rhombohedral InBPSb (R3m, no. 160) was studied in PBE, where its bulk modulus equals 69 GPa. Measurements on HfS2 (P-3m1) find a bulk modulus of 31.9 GPa. Within LDA, cubic HfS2 (hafnium disulphide) (Pa-3, no. 205) is found to have a bulk modulus of 126 GPa. Within PBEsol, orthorhombic LuVHg (Fmm2, no. 42) is found to have a bulk modulus of 85 GPa. tetragonal Li6CdO4 (P4_2/nmc, no. 137) was studied in PBE, where its bulk modulus equals 79 GPa. Within rigid-ion Morse (force field), cubic BZO (starting from the R3m structure) is found to have a bulk modulus of 180 GPa. AgCuAsS3 (Cc) was studied in MACE-MPA-0 (machine-learned potential), where its bulk modulus equals 45 GPa. When SiO2 (P3221) is measured, the bulk modulus is 36 GPa (quartz, 298 K). Within PBEsol, α-quartz silicon dioxide is found to have a bulk modulus of 30 GPa. rhombohedral AlFe3O6 (R3, no. 146) was studied in SevenNet-0 (machine-learned potential), where its bulk modulus equals 164 GPa. ScNbN2Cl2 (P-6m2) was studied in rev-vdW-DF2, where its bulk modulus equals 57 GPa. tetragonal Pb2HfTiO6 (P4mm, no. 99) was studied in PBE (remark: doubtful), where its bulk modulus equals 100 GPa. Measurements on LiF (Fm-3m) find a bulk modulus of 67.1 GPa. Within SCAN, LiF (Fm-3m) is found to have a bulk modulus of 86 GPa. Experiment gives LaTe (Fm-3m) a bulk modulus of 60.6 GPa. LaTe (P63mc) was studied in PET-MAD-S 1.6 (machine-learned potential), where its bulk modulus equals 38 GPa. Experiment gives Cu2V2O7 (phase not stated) a bulk modulus of 64 GPa. monoclinic Cu2V2O7 (copper(II) pyrovanadate) (C2/m, no. 12) was studied in PET-OMat-S (machine-learned potential), where its bulk modulus equals 32 GPa. In experiments on Al (Fm-3m), the bulk modulus is 75.5 GPa (293 K). Within PBE, fcc aluminium is found to have a bulk modulus of 79 GPa. monoclinic Zn2ScAl3O8 (Cm, no. 8) was studied in MACE-MPA-0+D3(BJ) (machine-learned potential), where its bulk modulus equals 190 GPa. cubic Fe3Si (triiron silicide) (Pm-3n, no. 223) (in the V3Si lattice) was studied in PBEsol, where its bulk modulus equals 103 GPa. rhombohedral Al2PAs (R3m, no. 160) was studied in SevenNet-l3i5 (machine-learned potential), where its bulk modulus equals 77 GPa. Experiment gives Sn3N4 (Fd-3m) a bulk modulus of 158 GPa (powder, high-pressure X-ray diffraction in argon). Within PET-MAD-S 1.6 (machine-learned potential), trigonal Sn3N4 (tin(IV) nitride) (P31c, no. 159) is found to have a bulk modulus of 119 GPa. hexagonal GePbC2 (P-6m2, no. 187) was studied in LDA, where its bulk modulus equals 76 GPa. SnAl7 (P4/mmm) was studied in PBEsol, where its bulk modulus equals 69 GPa. Within PBEsol, tetragonal Ca2Sb (I4/mmm, no. 139) (in the La2Sb lattice) is found to have a bulk modulus of 29 GPa. orthorhombic PbSi3Ge4 (Amm2, no. 38) was studied in SevenNet-0 (machine-learned potential), where its bulk modulus equals 50 GPa. tetragonal MnPt5Ni6 (P4/mmm, no. 123) was studied in PET-OMat-S (machine-learned potential), where its bulk modulus equals 198 GPa. Within PET-MAD-S 1.6 (machine-learned potential), orthorhombic Y2Se2HI (Pmm2, no. 25) is found to have a bulk modulus of 31 GPa.